Simulation summary

- rutile GeO2 (P42/mnm), neutral Ge vacancy, 24-atom cell: GGA-PBEsol (remark: doubtful: the moment doesn't fit the electron count, so bands are partly filled on this k-mesh) calculated widest gap near the Fermi level 1.795 eV, calculated gap between filled and empty levels 0.000 eV; vs observed: undoped GeO2 (rutile, P42/mnm): band gap = 4.6 eV (single crystal, spectroscopic ellipsometry)
- MoSSe (P3m1, #156): DFT-LDA calculated widest gap near the Fermi level 0.487 eV, calculated gap between filled and empty levels 0.487 eV; vs observed: MoSSe (P3m1): optical gap = 1.68 eV (film, 1 layer, photoluminescence)
- InGaAl4N6 (Cm, #8), S at the N position (S_N) (site 5 of 6), 16.7% S doping: TASK (remark: doubtful: the moment doesn't fit the electron count, so bands are partly filled on this k-mesh) calculated widest gap near the Fermi level 1.560 eV, calculated gap between filled and empty levels 0.000 eV
- Al2SbAs (P-4m2, #115), S at the As position (S_As), substitution level 1/8: GGA-PBEsol calculated widest gap near the Fermi level 0.488 eV, calculated gap between filled and empty levels 0.000 eV
- In2SeS (P-6m2, #187): r²SCAN+rVV10 calculated widest gap near the Fermi level 0.897 eV, calculated gap between filled and empty levels 0.897 eV
- CdZnS2 (R3m, #160), Ga at the Zn position (Ga_Zn) (site 2 of 2), substitution level 1/8: DFT-LDA calculated widest gap near the Fermi level 0.691 eV, calculated gap between filled and empty levels 0.000 eV
- rock-salt lead(II) telluride (Fm-3m, #225): GGA-PBEsol calculated widest gap near the Fermi level 0.648 eV, calculated gap between filled and empty levels 0.648 eV; vs observed: band gap = 0.3 eV (rock-salt)
- InSc3N4 (Pmm2), Mg substituting for Sc (site 3 of 3), under +2% of biaxial strain in the (001) plane ({10-10} on the underlying hexagonal axes), 1 in 12: r2SCAN meta-GGA calculated widest gap near the Fermi level 1.795 eV, calculated gap between filled and empty levels 0.000 eV
- InAlPAs (R3m, #160), neutral P on the In site (P_In), 28-atom supercell: GGA-PBEsol calculated widest gap near the Fermi level 0.409 eV, calculated gap between filled and empty levels 0.409 eV
- rutile (titania), P at the O position (P_O), substitution level 1/16: HSE06 hybrid DFT (remark: doubtful) calculated widest gap near the Fermi level 1.643 eV; vs observed: undoped TiO2 (rutile, P42/mnm): band gap = 3.0 eV (bulk)
- In3Ga3Al2N8 (Cm): PBE0 calculated widest gap near the Fermi level 2.598 eV, calculated gap between filled and empty levels 2.598 eV
- spinel zinc gallate, neutral vacant Zn site (Va_Zn), 28-atom supercell: GGA-PBE calculated widest gap near the Fermi level 2.315 eV, calculated gap between filled and empty levels 0.000 eV